Computed values

formula; space group; system; method; remark; calculated lowest direct bandgap [eV]; observed
ordered CdS0.2Te0.8; Imm2, no. 44; (100) surface plane, 6.7 Å slab; HSE06; -; 2.312; -
Ca3Al2O6 (tricalcium aluminate); I4/mmm, no. 139; (101) surface plane, 10.8 Å slab; HSE06; -; 4.931; -
LaSbP2; Cm, no. 8; (010) surface plane, 11.9 Å slab; HSE06; doubtful: the cells may differ in a second way, such as a distortion that only some of them made, so their differences needn't come from the stated change; 0.485; -
scheelite-type calcium molybdate; I41/a, no. 88; (101) surface plane, 4.7 Å slab; HSE06; -; 6.112; bulk CaMoO4 (tetragonal scheelite, I41/a): band gap 4.5 eV (single crystal, optical absorption)
AcCsS2; R3m, no. 160; (11-20) surface plane, 6.6 Å slab; HSE06; -; 2.847; -
TlBa2PCl2; P-6m2, no. 187; (11-20) surface plane, 4.4 Å slab; LDA; -; 0.403; -
CdSiN2; Pna21, no. 33; -; HSE06; -; 3.378; -
HfS2Br2; C2/m, no. 12; -; HSE06+D3; -; 2.633; -
PdAg2F4; P21/c, no. 14; -; HSE06; -; 2.870; -
Zr2NiS4; Cm; (010) surface, 7.3 Å film; LDA; -; 0.533; -
SbS2; C2/m, no. 12; free-standing 2D crystal, 1 layer thick; HSE06+D3; -; 2.362; -
Fr4OCl2; I4/mmm, no. 139; (100) surface plane, 11.6 Å slab; N12; -; 0.508; -
ZrInAgTe3; P21/m, no. 11; (010) surface plane, 8.2 Å slab; HSE06; -; 1.242; -
Ba3Y2O6; I4/mmm; (101) surface, 12.8 Å film; r²SCAN; -; 3.279; -
KBaSb; P63/mmc; -; MS2; -; 0.856; -
RbAg3Se2; C2/m; (100) surface, 15.0 Å film; HSE06; -; 0.852; -
BaMg2FeH8; P-3m1; (10-10) surface, 7.8 Å film; HSE06; -; 3.811; -
ordered PbSe0.5Te0.5; Pmn21, no. 31; (110) surface plane, 12.6 Å slab; HSE06; doubtful: the cells may differ in a second way, such as a distortion that only some of them made, so their differences needn't come from the stated change; 1.155; bulk PbSe0.5Te0.5 (alloy, Fm-3m): band gap 0.3 eV (300 K, optical gap)
hexagonal YH3O3; P63/m, no. 176; (0001) surface plane, 7.0 Å slab; GGA-PBEsol; -; 4.231; -
ordered Sn0.4Ge0.6Te; Cm, no. 8; -; HSE06; -; 0.507; -
CdCsAs; P4/nmm, no. 129; (100) surface plane, 9.2 Å slab; HISS; -; 1.123; -
ordered Ga0.6Al0.4P0.2As0.8; Cm, no. 8; (010) surface plane, 8.0 Å slab; HSE06; -; 1.815; -
PdY2As2; P63mc, no. 186; (11-20) surface plane, 4.2 Å slab; HSE06; -; 1.294; -
CuBO2; I-42d, no. 122; (110) surface plane, 9.1 Å slab; HISS; -; 4.278; -
ZnCd2S2Te; Cm, no. 8; (010) surface plane, 4.1 Å slab; HSE06; -; 3.169; -
YTaO4; I41md; -; r²SCAN; -; 4.079; YTaO4 (C2/c): optical gap 5.0 eV (single crystal, absorption edge from Tauc plots of polarized transmittance)
ordered Hg0.5Zn0.5S; -; (100)-oriented film, around 10 Å in thickness, indices relative to the ordered structure's axes, outermost S exchanged for Te; HISS+SOC; -; 2.508; -
Ge5Si; C2/m, no. 12; -; GGA-PBEsol; -; 0.218; -
SnPdSe4; C2/m, no. 12; free-standing 2D crystal, 1 layer thick; rVV10; -; 0.641; -
Ba2Si3O8 (dibarium trisilicate); P21/c, no. 14; (001) surface plane, 13.9 Å slab; vdW-DF2; -; 0.968; -
ordered In0.5Al0.5As0.5Sb0.5; Pmn21, no. 31; (100) surface plane, 10.8 Å slab; HSE12; -; 2.014; -
Rb5Cl4I; I4/mmm; -; GGA-PBEsol; -; 3.973; -